Calculated properties

Calculations on Ca3 N2 Pm3 Sn1 Tl1 in #166 with r²SCAN+rVV10 yield an average volume per atom of 24 Å^3/atom.

With r²SCAN+rVV10, we obtain for Pt3Se2 in P21/m an average volume per atom of 19 Å^3/atom.

With r²SCAN+rVV10, we obtain for Ge3SiTe5 in P-3 an average volume per atom of 29 Å^3/atom.

Calculations on Al2 O5 Zr1 in #59 with r2SCAN yield an average volume per atom of 11 Å^3/atom.

With r²SCAN+rVV10, we obtain for Bi7 Co1 Sc1 in #160 an average volume per atom of 29 Å^3/atom.

Calculations on PtIn2 in Fm-3m with r2SCAN yield an average volume per atom of 22 Å^3/atom. Experiment gives it a volume of 21.48 Å³/atom (diffraction).

Calculations on niobium monophosphide (NbP) in #194 with r²SCAN+rVV10 yield an average volume per atom of 16 Å^3/atom.

Calculations on Be3 C1 Cr3 in #227 with r2SCAN yield an average volume per atom of 10 Å^3/atom.

Calculations on Ge1 Sb2 Se5 in #166 with r²SCAN+rVV10 yield an average volume per atom of 25 Å^3/atom.

With r²SCAN+rVV10, we obtain for Pd1 Sc1 Te3 in #12 an average volume per atom of 28 Å^3/atom.

Calculations on Bi2NiHfO6 in P21/c with r²SCAN+U+rVV10 yield an average volume per atom of 13 Å^3/atom.

With r2SCAN, we obtain for Sr3NiZn2Sb4 in Pma2 an average volume per atom of 27 Å^3/atom.

Calculations on In1 Sb1 Si2 in #92 with r²SCAN+rVV10 yield an average volume per atom of 27 Å^3/atom.

With r²SCAN+U, we obtain for Ir1 Mn1 O6 Ti1 in #35 an average volume per atom of 10 Å^3/atom.

Calculations on IrMo3Te5 in P-1 with r²SCAN+rVV10 yield an average volume per atom of 28 Å^3/atom.

Calculations on Mg3 O19 Pd5 Ti3 in #2 with r²SCAN+U yield an average volume per atom of 10 Å^3/atom.